{"formula": "BiFe2AlO6", "sg": "P4/mmm", "xc": "SevenNet-l3i5 (machine-learned potential)", "softest optical mode frequency at q = 0 (negative if unstable) [1/cm]": -302.7}
{"formula": "TiMo3Co8", "sg": "P3m1", "xc": "PET-OMat-S (machine-learned potential)", "softest optical mode frequency at q = 0 (negative if unstable) [1/cm]": 33.15}
{"formula": "C8H6F3NO", "sg": "P-1", "xc": "rVV10", "softest optical mode frequency at q = 0 (negative if unstable) [1/cm]": 42.85}
{"formula": "Co2Pt3Ni2", "sg": "Cm", "xc": "EAM (force field)", "softest optical mode frequency at q = 0 (negative if unstable) [1/cm]": 70.88}
{"formula": "KTlCdSiS4", "sg": "I222", "xc": "PET-OMat-S+D3(BJ) (machine-learned potential)", "softest optical mode frequency at q = 0 (negative if unstable) [1/cm]": 35.91}
{"formula": "CuAg5", "sg": "Cmmm", "xc": "PET-OMat-S (machine-learned potential)", "softest optical mode frequency at q = 0 (negative if unstable) [1/cm]": 85.57}
{"formula": "TiAg2Al", "sg": "P4/mmm", "xc": "EAM (force field)", "remark": "doubtful: it relaxed to a cell whose proportions differ from the given one's by over 8%", "softest optical mode frequency at q = 0 (negative if unstable) [1/cm]": 71.51}
{"formula": "La3Co2Zn2", "sg": "C2/m", "xc": "PET-OMat-S (machine-learned potential)", "softest optical mode frequency at q = 0 (negative if unstable) [1/cm]": 46.31}
{"formula": "MgAlAsSe", "sg": "R3m", "xc": "PET-OMat-S (machine-learned potential)", "softest optical mode frequency at q = 0 (negative if unstable) [1/cm]": 61.33}
{"formula": "BaCaRuBO6", "sg": "F-43m", "xc": "DFT (PBEsol)", "remark": "not the ground state; doubtful", "softest optical mode frequency at q = 0 (negative if unstable) [1/cm]": -582.7}
{"formula": "Sc4NiPt2Co", "sg": "R-3m", "xc": "PET-OMat-S (machine-learned potential)", "softest optical mode frequency at q = 0 (negative if unstable) [1/cm]": 63.55}
{"formula": "C8H4Cl2N2", "sg": "C2/c", "case": "4 GPa", "xc": "rVV10", "softest optical mode frequency at q = 0 (negative if unstable) [1/cm]": 58.75}
{"formula": "InGa6Sb5As2", "sg": "R3m", "xc": "MACE-MPA-0 (machine-learned potential)", "softest optical mode frequency at q = 0 (negative if unstable) [1/cm]": 24.70}
{"formula": "In4Al2Sb3As3", "sg": "P-4m2", "xc": "PET-MAD-S 1.6 (machine-learned potential)", "softest optical mode frequency at q = 0 (negative if unstable) [1/cm]": 35.71}
{"formula": "CaNi2AlSi", "sg": "I-4m2", "xc": "MACE-MPA-0 (machine-learned potential)", "softest optical mode frequency at q = 0 (negative if unstable) [1/cm]": 132.0}
{"formula": "C6H6BrN", "sg": "P2_1/m", "case": "3 GPa", "xc": "rVV10", "softest optical mode frequency at q = 0 (negative if unstable) [1/cm]": 32.99}
{"formula": "ZrRuFePb", "sg": "F-43m", "xc": "DFT (PBEsol)", "softest optical mode frequency at q = 0 (negative if unstable) [1/cm]": 164.4}
{"formula": "TaPd7", "sg": "Fm-3m", "xc": "GFN1-xTB (tight binding)", "softest optical mode frequency at q = 0 (negative if unstable) [1/cm]": -58.52}
{"formula": "SbCr2AlO6", "sg": "R3", "xc": "MACE-MPA-0+D3(BJ) (machine-learned potential)", "softest optical mode frequency at q = 0 (negative if unstable) [1/cm]": 103.2}
{"formula": "MnRuBi3", "sg": "Cmmm", "xc": "MACE-MPA-0 (machine-learned potential)", "softest optical mode frequency at q = 0 (negative if unstable) [1/cm]": 29.78}
{"formula": "BaFBr", "sg": "P4/nmm", "case": "constrained to the BaFCl lattice", "measured": "unstrained BaFBr (P4/nmm): refractive index = 1.738 (powder, at 589 nm, in the basal plane, grain immersion in white light)", "xc": "DFT (PBEsol)", "softest optical mode frequency at q = 0 (negative if unstable) [1/cm]": 78.33, "average high-frequency dielectric constant": 3.539, "n_avg (long-wavelength limit, mean over directions)": 1.881, "refractive index difference n_e − n_o": -0.025}
{"formula": "PaRu2In", "sg": "Fm-3m", "case": "+1.6% equibiaxial strain in (001)", "xc": "r2SCAN meta-GGA", "softest optical mode frequency at q = 0 (negative if unstable) [1/cm]": 99.96}
{"formula": "VTaCS2", "sg": "P3m1", "xc": "rVV10", "softest optical mode frequency at q = 0 (negative if unstable) [1/cm]": 138.0}
{"formula": "Pb4ZnSe2Te3", "sg": "I4mm", "xc": "DFT (PBEsol)", "softest optical mode frequency at q = 0 (negative if unstable) [1/cm]": -92.78}